Computed values

Calculations on PtAlSi (F-43m) (wavelength: 633, thickness: 10) with PBEsol, for the best-conducting or the mean polarisation yield a ħω_p of the lowest plasmon (most conductive polarisation or polarisation average) of 18.78 eV.

Calculations on KGaGe (P63/mmc) with r2SCAN meta-GGA yield a heat of formation of -0.29 eV per atom.

With r²SCAN+rVV10, we obtain for indium sulfide bromide (Pmmn) a maximum eigenvalue of the hole effective-mass tensor of 44.56 m_0, a splitting between the top two valence bands at the VBM of 0.42 eV, a minimum CB to CB+1 separation ΔE_min around the CBM of 0.00 eV, a closest approach in energy of the top valence band to the next lower band around the VBM of 0.35 eV and an avg. intralayer hole eff. mass of 0.67 m_0.

Experimentally, BaO (rocksalt, Fm-3m) has a band gap of 4.0 eV. Calculations on barium oxide (P63/mmc) with HSE06 hybrid DFT yield a theoretical energy band gap of 3.70 eV.

In the lab, BiSBr (Pnma) shows a band gap of 1.88 eV (SbSI type). With DD-RSH-CAM with spin-orbit coupling, we obtain for demicheleite-(Br) (bismuth sulfobromide) (Pnma) a theoretical energy band gap of 2.34 eV.

With phonons alone in PBEsol, at 300 K, we obtain for W3MoC4 (P-6m2) an electron mean free path at 300 K of 23.4 nm.

With DFT (PBEsol), we obtain for Pa3Sb4 (I-43d) a density ρ of 10.67 g/cm3 and a DOS at EF of 2.08 per eV per atom.

With Boltzmann equation in r²SCAN, we obtain for LiCu2TaS4 (P-42m) (temperature: 300) an average lattice thermal conductivity at 300 K from the Boltzmann transport equation with r2SCAN of 5.21 W/(m K), a smallest principal value of the lattice thermal conductivity tensor at 300 K calculated with the r²SCAN functional of 2.07 W/(m K), a r2SCAN anisotropy ratio (max/min) of the lattice thermal conductivity κL at 300 K of 3.3, a mean phonon Γ/ω (r2SCAN, 300 K) of 3.4 % and an off-diagonal share of the lattice thermal conductivity at 300 K from r2SCAN Boltzmann transport of 2 %.

Calculations on titanium nitride iodide (P42/nmc) with r²SCAN+D4 yield a heat of formation of -1.35 eV per atom.

Calculations on Sc2PtZn (Fm-3m) with phonons alone in r²SCAN, at 300 K yield a r2SCAN electron mean free path at 300 K of 4.7 nm.

Calculations on SrPdCl6 (R-3m) with r²SCAN+rVV10 yield a heat of formation of -1.43 eV per atom.

With r²SCAN+rVV10, we obtain for K2Sc2As2O7 (P-3m1) a density ρ of 2.88 g/cm3, an energy relative to the most stable decomposition products of 111 meV atom⁻¹ and a cohesive energy of 5.24 eV per atom.

With r2SCAN meta-GGA, we obtain for SrCu2Ga2 (I4/mmm) a 300 K resistivity of 8-nm-wide square nanowires calculated with the r²SCAN functional of 24.5 μΩ-cm.

Experiment gives BaBr2 (Pnma) a volume of 33.90 Å³/atom (diffraction). Calculations on orthorhombic BaBr2 (Pnma) with rev-vdW-DF2 yield an atomic volume of 33.6 Å³/atom.

With r2SCAN meta-GGA, we obtain for SrMgIn8 (P4/m) a transport spin polarization (negative if minority spins dominate) of 0.0 %.

With r²SCAN+rVV10, we obtain for SrGeH6 (R-3m) a heat of formation of -0.11 eV per atom.

With r2SCAN meta-GGA, we obtain for Li2MgGeO4 (C2/m) a density ρ of 4.20 g/cm3, an energy relative to the most stable decomposition products of 42 meV atom⁻¹ and a cohesive energy of 4.81 eV per atom.

Calculations on barium hydroxide iodide (P213) with r2SCAN meta-GGA yield a heat of formation of -2.07 eV per atom.

With HSE06 hybrid DFT, we obtain for Rb3GaO3 (C2/m) a net magnetic moment μ of 0.00 μ_B/atom.

With an independent-particle absorption spectrum (r²SCAN, shifted to HSE06's gap), we obtain for NbReO6 (I4mm) (gap: HSE06, wavelength: 589, thickness: 500) a theoretical blueshift of the optical absorption onset from the electronic band gap of 1.09 eV, a refractive index at a wavelength of 589 nm of 2.78 and a birefringence Δn at 589 nm of 0.544.

When TaC (fcc, Fm-3m) is measured, the resistivity is 30 μΩ cm (293 K). Calculations on tantalum carbide (P63/mmc) with DFT (PBEsol) yield a bulk resistivity at room temperature of 30.0 μΩ-cm.

Calculations on rhodium vanadate (Cc) (spin-restricted) with r²SCAN+rVV10 yield a heat of formation of -1.89 eV per atom.

With r2SCAN meta-GGA, we obtain for Y2PaC2H3 (R-3m) a density ρ of 7.25 g/cm3, an energy relative to the most stable decomposition products of -12 meV atom⁻¹ and a cohesive energy of 5.30 eV per atom.

Calculations on Pb2O(SeO3) (C2/m) with r²SCAN+rVV10 yield a net magnetic moment μ of 0.00 μ_B/atom.